- Ba₂CuAg₃O₄ (#12): r²SCAN mean separation ⟨d⟩ between silver and its 2 closest neighbors 2.081 angstrom, mean separation ⟨d⟩ between copper and its 2 closest neighbors 1.827 angstrom
- TaNb₈(100) surface (#139), 19.6 Å film: HSE06 electronic DOS in a window of about ±0.2 eV centered on the Fermi energy 0.967 states/eV per atom
- Ta₂Mo(100) surface (#12), 16.0 Å film: HSEsol work function φ 3.96 eV
- hafnium germanate (HfGeO₄) (#65): HSE06@PBE calculated widest band gap in the vicinity of the Fermi level 3.436 eV, calculated E_gap (HOMO-LUMO) 3.436 eV
- Hf3VTe8 (R-3m), sheet, 2 layers: GAM electronic DOS in a window of about ±0.2 eV centered on the Fermi energy 0.479 states/eV per atom, spin polarization around the Fermi energy 61.52 %
- 4H-tin(IV) sulfide (#186), Te atom occupying a Sn lattice site (Te_Sn), 1 in 18: HSE06+D3(BJ) calculated widest band gap in the vicinity of the Fermi level 1.469 eV, calculated E_gap (HOMO-LUMO) 1.469 eV; vs experiment: undoped SnS2 (4-layer polytype, P63mc): band gap = 2.22 eV (optical absorption)
- Ti₂Pd₂Sn(0001) surface (#166), 9.5 Å film: r²SCAN net magnetic moment μ 0.18 μ_B/atom
- RbMg4Bi3 (P4/mmm), neutral Mg interstitial, 32-atom cell: HSE06 calculated widest band gap in the vicinity of the Fermi level 0.407 eV, calculated E_gap (HOMO-LUMO) 0.000 eV
- La₃Rh₇Au₂ (#12), neutral Rh vacancy defect (Vac_Rh) (7-fold site), 36-atom cell: HSE06 electronic DOS in a window of about ±0.4 eV centered on the Fermi energy 0.470 states/eV per atom
- Cs2Li2ThSe4 (C2/m), neutral Cs vacancy, 27-atom cell: r²SCAN calculated widest band gap in the vicinity of the Fermi level 2.623 eV, calculated E_gap (HOMO-LUMO) 0.000 eV
- magnesium cyanamide (MgCN₂) (#166), (11-20)-oriented surface, 6.5 Å film: r²SCAN ionization energy 5.78 eV
- AgZnTe₂(110) surface (#122), 8.8 Å film: r²SCAN avg. NN distance r_NN 2.615 angstrom, separation of the film's two opposite outermost atomic planes 7.209 angstrom, minimum interatomic distance 2.564 angstrom
- HfZr₅Al₆ (#46), far pair: BEEF-vdW electronic DOS in a window of about ±0.4 eV centered on the Fermi energy 0.786 states/eV per atom
- Sr₂Pb(010) surface (#62), 10.9 Å film: PBEsol E_surf 0.61 J m⁻²
- TiMo3S2Te6 (P3m1), Se substituting for Te (site 1 of 6), 1 in 24: LDA electronic DOS in a window of about ±0.4 eV centered on the Fermi energy 0.299 states/eV per atom
- Sc₅S₇ (#12), neutral S vacancy defect (Vac_S) (site 2 of 4), 36-atom cell: LDA electronic DOS in a window of about ±0.4 eV centered on the Fermi energy 0.349 states/eV per atom
- γ2-Mn5Al8 (R3m), Mg substituting for Mn (next to 6 Al and 6 Mn), 1 in 10: HISS electronic DOS in a window of about ±0.4 eV centered on the Fermi energy 0.350 states/eV per atom, spin polarization around the Fermi energy -24.73 %, maximum local spin moment 3.896 Bohr magnetons
- epsilon-Cu₃Sn(001) surface (#59), 9.6 Å film: vdW-DF2 (remark: doubtful: it includes the strain energy of another functional's geometry) E_surf 0.29 J m⁻²
- Cu₈In(100) surface (#139), 11.6 Å film: LDA electronic DOS in a window of about ±0.2 eV centered on the Fermi energy 0.346 states/eV per atom
- Rh₃Ni(110) surface (#47), 10.8 Å film: HSE06 calculated energy band gap 0.00 eV
- PrMnGe (#129): HSE12 electronic DOS in a window of about ±0.2 eV centered on the Fermi energy 0.497 states/eV per atom, spin polarization around the Fermi energy -33.82 %, maximum local spin moment 3.871 Bohr magnetons
- ScIn₄N₅ (#8): optB88-vdW conduction-band effective mass 0.14 m_e
- Rb2LiHgF6 (Fm-3m): r²SCAN-L mean atomic volume 15.1 Å^3/atom
- La₄Pt (#87), neutral O at an interstitial site (Oᵢ), 25-atom cell, from the pure elements: HSE06 (remark: doubtful: it includes the strain energy of another functional's geometry) defect formation energy -5.17 eV
- WMoS₃Te (#8), two-dimensional (2D) nanosheet, 1 layer: LDA (remark: doubtful) ionization energy 6.13 eV
- TaNbCo₃Cu (#38), W atom occupying a Ta lattice site (W_Ta), 1 in 6: PBEsol substitution energy 0.60 eV
- ZrMoN₂ (#148): PBEsol electronic DOS in a window of about ±0.4 eV centered on the Fermi energy 0.311 states/eV per atom
- LaPd₅P (#123), Ca atom occupying a La lattice site (Ca_La), 1 in 4: r²SCAN substitution energy 0.22 eV
- BaPtAl2 (Cmcm), (001) surface, 3.7 Å film: HSE12s work function φ 3.12 eV
- Zr₂WMoS₈ (#25), Se atom occupying a S lattice site (Se_S) (next to 2 Mo and 1 Zr), 1 in 16: LDA electronic DOS in a window of about ±0.4 eV centered on the Fermi energy 0.575 states/eV per atom
- HfZr2TiTe8 (P2/m): HSE06+D3(BJ) calculated energy band gap 0.00 eV
- NiPt₃O₈ (#164): rev-vdW-DF2 mean atomic volume 11.3 Å^3/atom